Simulation summary

Experimentally, Ni (Fm-3m) has an ordered moment of 0.6 μB (for Ni, reduced to saturation at 0 K). At the PW91 level, face-centered cubic Ni (alternating spin-up and spin-down (111) planes) shows a highest spin magnetic moment among all atomic sites of 0.093 Bohr magnetons. According to PBEsol, SrCaZrMnO6 in No. 47 has a highest spin magnetic moment among all atomic sites of 2.651 Bohr magnetons.